Calculated properties

We ran MGGAC on SrMg2N2 [P-3m1, trigonal] (+1% equibiaxial strain in (0001)) and found that its calculated bandgap is 2.65 eV.
When GaAlNP [P3m1, trigonal] is calculated with LAK, the volume per atom is 15.8 Å3/atom.
When N2Te3O [Cc, monoclinic] is calculated with r2SCAN+D3(BJ), the N(E) within ~0.4 eV of EF is 0.221 states/eV per atom.
When Pb2Si3Ge3 [Cm, monoclinic] is calculated with LDA, the ΘD (elastic) is 295.9 K.
We ran GGA-PBEsol on Ir6SiGe [I-42m, tetragonal] (under uniaxial strain of +0.75% in the [001] direction) (remark: without LO-TO splitting) and found that its ω_max(Γ) is 408 1/cm.
When MgCd2C3N6 [C2/m, monoclinic] is calculated with LDA, the volume per atom is 11.9 Å3/atom.
When Cs3Nb2BiO9 [P-3m1, trigonal] is calculated with GGA-PBEsol, the Voigt–Reuss–Hill shear modulus is 100.2 GPa, the Hill-averaged Young's modulus is 244.1 GPa, the elastic stiffness constant C11 is 276.4 GPa, the elastic stiffness constant C12 is 77.08 GPa and the elastic stiffness constant C13 is 78.50 GPa.
We ran vdW-DF2 on Cu2GaZn3 [P-4m2, tetragonal] (at the lattice parameters of Cu2GaAl3) and found that its N(E) within ~0.2 eV of EF is 0.324 states/eV per atom.
When Pd4AgAl5 [P4/mmm] is calculated with GGA-PBEsol, the volume per atom is 14.4 Å3/atom.
When Mg2CdZnSe4 [P-4m2, tetragonal] is calculated with PET-OMat-S+D3(BJ) (machine-learned potential) (remark: without LO-TO splitting), the ω_max(Γ) is 334 1/cm.
When V2MoFe [Fm-3m] is calculated with GGA-PBEsol (remark: doubtful), the mean magnitude of the group velocity on the Fermi surface is 2.501 10⁵ m/s.
When Mg3TeS2 [Cmc2_1, orthorhombic] is calculated with AM05 (remark: doubtful), the mh* (harmonic average over directions) is 0.768 mₑ.
We ran HSE on ScGe2SbS5 [Cm, monoclinic] and found that its calculated bandgap is 1.70 eV.
When NiAs-type PtSn [P6_3/mmc, hexagonal] (-0.8% equibiaxial strain in (11-20)) is calculated with r²SCAN, the volume per atom is 20.2 Å3/atom. Measurements on unstrained PtSn (P63/mmc) find a volume of 19.91 Å³/atom (diffraction).
When CaCu2Si2N [Fmmm] is calculated with OFR2, the volume per atom is 14.6 Å3/atom.
We ran HSE on Ga2AlP2As [I-4m2] (at 1 GPa) and found that its calculated minimum direct band gap is 2.300 eV.